DFT results

According to DFT (LDA), AgGa2S3I [Cm] has a volume of 23 Å³ per atom.
According to DFT (r2SCAN), Cu4Zn2SiGeS8 [C2] (uniaxial strain ∥ [010]: +3%) has a volume of 18 Å³ per atom.
As measured, CO2 (Pa-3) has a volume of 14.82 Å³/atom (150 K, diffraction). At the r2SCAN+D3(BJ)-ATM level, CO2 [Pa-3] shows a volume of 14 Å³ per atom.
At the PET-OMAD-S (machine-learned potential) level, LiAgIn2Sn2Se8 [Imm2] shows a volume of 25 Å³ per atom.